At the r2SCAN meta-GGA level, the (100) cubic ZrCo4Zn surface (F-43m, cubic) (terminated by 2 Co over Zr) shows a workfunction of 4.30 eV. According to r2SCAN meta-GGA, the (0001) surface of Sm2Zn6Ge3 (P-62m) (ending in Zn3Ge3 over Sm2Zn3) has a workfunction of 4.97 eV. According to r2SCAN meta-GGA, the (001) surface of Sr5Ge3 (I4/mcm) (ending in 2 Sr over SrGe2) has a workfunction of 2.87 eV. At the r2SCAN meta-GGA level, the (100) C15 LaPt2 surface (terminated by a half-occupied layer of La over 2 Pt) shows a workfunction of 2.91 eV. According to r2SCAN meta-GGA, the (02-21) rhombohedral Mn5Al8 surface (terminated by Mn over 2 Al (out of 3 Al) and 2 Al) has a workfunction of 4.34 eV. At the r2SCAN meta-GGA level, the (100) B2 TiRh surface (terminated by Rh over Ti) shows a workfunction of 4.48 eV. According to r2SCAN meta-GGA, the (10-10) surface of gamma-MoC (P-6m2) (ending in C over Mo) has a workfunction of 5.35 eV. In the lab, MoC (phase not stated) shows a work function of 3.8 eV. At the r2SCAN meta-GGA level, the (101) tetragonal Nb3Si surface (I-4, tetragonal) (terminated by Si over Nb and 2 Nb) shows a workfunction of 4.23 eV. According to r2SCAN meta-GGA, the (010) surface of HoWB4 (Pbam) (ending in B over B and Ho) has a workfunction of 4.42 eV. According to r2SCAN+rVV10, the (101) orthorhombic Cu2SiTe3 surface (Imm2, orthorhombic) (terminated by 2 Cu over Si) has a workfunction of 4.85 eV. According to r2SCAN meta-GGA, the (20-1) monoclinic Ba3Zn4Si2 surface (C2/m, monoclinic) (terminated by Zn over Zn) has a workfunction of 3.08 eV. At the r2SCAN meta-GGA level, the (010) triclinic CuMo3S4 surface (P-1, triclinic) (terminated by Cu over S) shows a workfunction of 5.14 eV. At the r2SCAN meta-GGA level, the (0001) omega-Ti surface (terminated by Ti over 2 Ti) shows a workfunction of 3.36 eV. In the lab, Ti (P63/mmc) shows a work function of 4.6 eV ((0001) face). At the r2SCAN meta-GGA level, the (01-12) surface of Cu4SnP10 (R3m) (ending in half a plane of CuP2 over Cu2P2) shows a workfunction of 5.17 eV. According to r2SCAN meta-GGA, the (100) cubic Ba2SmReO6 surface (Fm-3m, cubic) (terminated by O over 2 Ba) has a workfunction of 1.76 eV. According to r2SCAN meta-GGA, the (0001) rhombohedral Hf2RhAl3 surface (R-3m, rhombohedral) (terminated by 3 Al over Hf) has a workfunction of 4.58 eV.